Simulation summary

La4Cu4O9 [R3m] | r2SCAN (remark: the magnetic order is undecided) | maximum local magnetic moment: 0.42 μ_B | saturation magnetization: 0.08 T | E(lowest non-FM order) − E(FM): 0.0 meV per magnetic atom
CoMnVO4 [Cm] | r2SCAN+U | net spin moment: 0.9 Bohr magnetons per atom
monoclinic Na3YCl6 | r2SCAN+rVV10 | net spin moment: 0.0 Bohr magnetons per atom
RbLiBeF4 [P63] | G0W0 with the Bethe-Salpeter equation (from r2SCAN) | theoretical optical gap E_opt from G_0W_0 plus the Bethe-Salpeter equation: 10.27 eV | lowest direct excitonic transition energy from G₀W₀ and the Bethe–Salpeter equation: 10.32 eV | theoretical excitonic binding energy entering the optical bandgap: 1.80 eV
BaCoO2 [P3_121] | PBE | volume per atom: 17 Å^3/atom [measured: volume 16.62 Å³/atom (diffraction)]
rocksalt ScN, non-spin-polarized | r2SCAN | theoretical electronic band gap: 0.3 eV [measured: ScN (Fm-3m): band gap 0.9 eV]
CuAl [Pm-3m] | r2SCAN | density ρ: 5.82 g/cm3 | cohesive energy: 3.91 eV/atom | N(EF): 0.26 per eV per atom [measured: CuAl (η, C2/m): density 5.31 g/cm³]
CuMn3Ge4O12 [Immm] | r2SCAN | net spin moment: 0.2 Bohr magnetons per atom
UPdAs [P63/mmc] | r2SCAN | density ρ: 10.95 g/cm3 | energy relative to competing phases: 15 meV per atom | cohesive energy: 5.04 eV/atom | N(EF): 0.22 per eV per atom
Cs2AgAlC6 [Amm2] | GW (G0W0 from r2SCAN) | theoretical electronic band gap: 4.9 eV
NiMo2O6 [P4_2/mnm] | r2SCAN | theoretical electronic band gap: 0.3 eV
ZnIn2Se4 [I-4] | an optimally tuned hybrid with spin-orbit coupling | theoretical electronic band gap: 2.3 eV [measured: band gap 1.82 eV]
cubic perovskite RbCaF3 | r2SCAN+rVV10 | density ρ: 3.50 g/cm3 | energy relative to competing phases: -7 meV per atom | cohesive energy: 4.90 eV/atom [measured: density 3.429 g/cm³ (cubic perovskite, 298 K, X-ray density)]
Na3TlCl4 [Pm-3m] | r2SCAN | ion-clamped dielectric constant (r²SCAN): 3.11
K2NaLaAs2 [Ibam] | r2SCAN | volume per atom: 35 Å^3/atom
Ba4Bi2O [I4/mmm] | HSE06 | theoretical Eg^dir: 1.05 eV